DFT results

Sc$_2$Cu$_2$Al (No. 127), on the lattice of Sc2Cu2In by DFT (r2SCAN) → calculated E$_g$ 0.00 eV
MgMnSn (No. 129), spins alternating (110) planes by v2-sregTM → calculated E$_g$ 0.00 eV
CO$_2$ (No. 136), at 3 GPa by LC-ωPBE → calculated E$_g$ 14.29 eV
Hg$_3$Zn$_3$Se$_5$Te (No. 156) by HLE16 → calculated E$_g$ 0.66 eV
Mo$_2$Ag$_2$CuAl$_3$ (No. 99) by SCAN → calculated E$_g$ 0.00 eV
Sr$_2$CaMgCl$_8$ (No. 71) by hybrid DFT (HSE06) → calculated E$_g$ 6.12 eV
Rb$_3$NaAu$_2$Sb$_2$ (No. 6), on the lattice of K3NaAu2Sb2 by v2-sregTM → calculated E$_g$ 0.97 eV
BaZrN$_2$ (No. 129), +3% uniaxial strain along [001] by hybrid DFT (HSE06) → calculated E$_g$ 2.19 eV [measured: unstrained BaZrN2 (P4/nmm): band gap = 1.97 eV (polycrystal, optical absorption edge)]
TiSnPtS6 (R3), +1% biaxial strain in the (0001) plane by DFT (LDA) (remark: doubtful: it relaxed to a cell whose proportions differ from the given one's by over 8%) → calculated E$_g$ 0.05 eV
Al$_4$Se$_4$TeS (No. 25), +1.5% biaxial strain in the (100) plane by GW (G0W0@r2SCAN) → calculated E$_g$ 3.90 eV
FeMnO$_3$ (No. 11), at 8 GPa by hybrid DFT (HSE06) → calculated E$_g$ 0.64 eV
UAg2Ge2 (I4/mmm) by DFT (LDA) → calculated E$_g$ 0.00 eV
PdSnS$_4$ (No. 10) by HSE06+D3(BJ) (remark: doubtful) → calculated E$_g$ 0.50 eV
Ag$_8$Ni (No. 139), +3% biaxial strain in the (001) plane, other dimensions held by HSE12 → calculated E$_g$ 0.00 eV
rock-salt TlCl (Fm-3m), +2% biaxial strain in the (110) plane by DD-r2SCANH → calculated E$_g$ 3.65 eV [measured: unstrained TlCl (cubic, Pm-3m): band gap = 3.2 eV]
Ba$_2$La$_2$O$_5$ (No. 14) by PBEsol0 → calculated E$_g$ 5.94 eV
Hf$_2$Sn$_3$S$_2$Se$_8$ (No. 156), +4.5% biaxial strain in the (0001) plane by rev-vdW-DF2 → calculated E$_g$ 0.34 eV
rhombohedral graphite (C) (R-3m), +0.75% uniaxial strain along [11-20] by DFT (LDA) → calculated E$_g$ 0.00 eV [measured: unstrained C (phase not stated): band gap = 5.5 eV (indirect)]
CuC$_2$N$_3$ (No. 62), at 4 GPa by DFT (PBEsol) → calculated E$_g$ 2.17 eV
Sb$_2$STe$_2$ (No. 8), at 4.5 GPa by r2SCAN+D3(BJ) → calculated E$_g$ 0.24 eV
C$_2$Br$_6$Zn (No. 14), at 2 GPa by M06-SX → calculated E$_g$ 3.79 eV
AuZn5 (P21/m), -0.75% biaxial strain in the (010) plane by DFT (PBEsol) → calculated E$_g$ 0.00 eV
CsGeO$_6$I (No. 149) by DFT (PBEsol) (remark: doubtful: two programs disagree under PBEsol) → calculated E$_g$ 2.61 eV
RhAsS (No. 31) by GW (G0W0@HSE06) → calculated E$_g$ 1.14 eV [measured: RhAsS (phase not stated): band gap = 1.2 eV]